First-principles data

With HSE06+D3, we obtain for ordered Bi$_{2}$Te$_{2.5}$S$_{0.5}$ (R$\bar{3}$m, #166) a theoretical min. direct gap of 0.48 eV, a theoretical E$_{g}$ (with SOC) of 0.23 eV, a crystallographic density D$_{x}$ of 8.10 g cm⁻³ and an energy above the convex hull of competing phases of 1 meV atom⁻¹.

Calculations on spinel tricobalt tetraselenide with r2SCAN yield a theoretical min. direct gap of 0.58 eV.

Calculations on Ag4 Cd1 Ge2 S7 (Cc, #9) with HSE06 yield a theoretical min. direct gap of 1.90 eV and a theoretical E$_{g}$ (with SOC) of 1.84 eV.

With HSE06, we obtain for post-perovskite MgGeO3 (Cmcm) a theoretical min. direct gap of 4.72 eV and a theoretical E$_{g}$ (with SOC) of 4.70 eV. In the lab, MgGeO3 (Pbca) shows an optical gap of 5.68 eV (polycrystal, 295 K, diffuse reflectance).

Calculations on R-Nb2O5 (C2/m) with HSE06 yield a theoretical min. direct gap of 4.54 eV, a theoretical E$_{g}$ (with SOC) of 3.86 eV, a crystallographic density D$_{x}$ of 4.53 g cm⁻³ and an energy above the convex hull of competing phases of -74 meV atom⁻¹. Measurements on Nb2O5 (orthorhombic, Pbam) find a band gap of 3.5 eV. Measurements on Nb2O5 (phase not stated) find a band gap of 3.4 eV (approximate) and a density of 4.6 g/cm³ (given as specific gravity).

Calculations on Mg2 O4 Zr1 (C2/m, #12) with HSE06 yield a theoretical min. direct gap of 5.57 eV and a theoretical E$_{g}$ (with SOC) of 5.57 eV.

Calculations on Na2Al2O(BO3)2 (P-31c) with HSE06 yield a theoretical min. direct gap of 6.15 eV.

Calculations on Sr2Ga2O5 (Pbca) with HSE06 yield a theoretical min. direct gap of 4.82 eV and a theoretical E$_{g}$ (with SOC) of 4.82 eV.

Calculations on TlI (thallium(I) iodide) (Cmcm, #63) with HSE06 yield a theoretical min. direct gap of 2.63 eV and a theoretical E$_{g}$ (with SOC) of 2.09 eV. Experimentally, it has a band gap of 2.79 eV.

With HSE06, we obtain for Cd1 Mg1 S1 Se1 (P3m1, #156) a theoretical min. direct gap of 2.39 eV.

With HSE06, we obtain for Cd1 Mg2 O3 (P$\bar{3}$m1, #164) a theoretical min. direct gap of 3.85 eV.

With HSE06, we obtain for Ag1 Ga1 Hg2 S4 (I$\bar{4}$, #82) a theoretical min. direct gap of 1.11 eV and a theoretical E$_{g}$ (with SOC) of 1.09 eV.